Computed values

With DFT (r2SCAN), we obtain for Fe3Ni4Ga in I4/mmm, no. 139 an E_f of -0.2 eV per atom. With r²SCANh, we obtain for MgCdSe2 in P-4m2, no. 115 a total magnetic moment per atom of 0.0 μB/atom. With DFT (PBEsol), we obtain for Ta3AlC in Cmcm, no. 63 an E_f of -0.5 eV per atom. With DD-r²SCANH with spin-orbit coupling, we obtain for Cd5TeSe4 in I-4, no. 82 a theoretical E_gap of 1.6 eV. In experiments on CdSe0.8Te0.2 (alloy, P63mc), the band gap is 1.56 eV (film, optical absorption). With r²SCAN with spin-orbit coupling, we obtain for 1T-PtTe2 a momentum-space distance between the Weyl points closest to the Fermi energy, calculated with r2SCAN of 0.00 Å⁻¹. Calculations on Hf3Pd3Al2 in P63/mcm, no. 193 with DFT (r2SCAN) yield a crystallographic density Dx of 10.83 g/cm^3, a formation energy ΔEcp relative to the most competing phases of 5 meV per atom, an atomisation energy per atom of 5.56 eV per atom and a total density of states (TDOS) at EF of 0.50 per eV per atom. Calculations on K2CeO3 in C2/m, no. 12 with DD-r²SCANH with spin-orbit coupling yield a theoretical E_gap of 5.4 eV. With HSE06, as a correction to r²SCAN, we obtain for the (101) CaTa2O6 surface in Pmma, no. 51 (remark: about 0.4 eV less on a face of like energy) an E_vac − EC (HSE06) of 3.19 eV and a HSE06 ionization potential of the most stable surface of 7.49 eV. Calculations on Ce2AuO2 in I4/mmm with hybrid DFT (HSE06) yield a theoretical E_gap of 0.0 eV. With r²SCAN+rVV10, we obtain for the (120) PrInO3 perovskite surface a specific surface energy of 1.6 J/m². Calculations on the (101) CuIn3Se5 surface in P1, no. 1 with r²SCAN+rVV10 yield a specific surface energy of 0.5 J/m². With DFT (r2SCAN), we obtain for Sr2Pt7In12 in P-6 a total magnetic moment per atom of 0.0 μB/atom. Calculations on alpha-Ta2C in P-3m1 with DFT (r2SCAN) yield a total magnetic moment per atom of 0.0 μB/atom. With r²SCAN+U, we obtain for a Li_i center in LTO La2NiO4 a voltage on addition of one Li atom of -1.62 V, a ΔV_rel(Li_i) of 14.0 Å³ and a difference in total cell magnetic moment (with minus without one interstitial Li atom) of 1 μ_B. Calculations on Li2ZnSnTe4 in I-42m, no. 121 (face: (0 0 1)) with DFT (r2SCAN) (remark: with most of the surface rearranged) yield a weighted surface energy γ̄ (Wulff shape) of 0.34 J/m², a fraction of the Wulff shape covered by the predominant {hkl} family of 36 %, a degree of flatness of the equilibrium particle shape of 1.01, an elongation of the equilibrium crystal habit of 1, a sphericity of the Wulff shape of 0.96 and a formation energy E_f of 5 nm NPs of -0.577 eV per atom. With DFT (r2SCAN), we obtain for Ir16Si15P in Cm, no. 8 a V/N of 14 Å³/atom.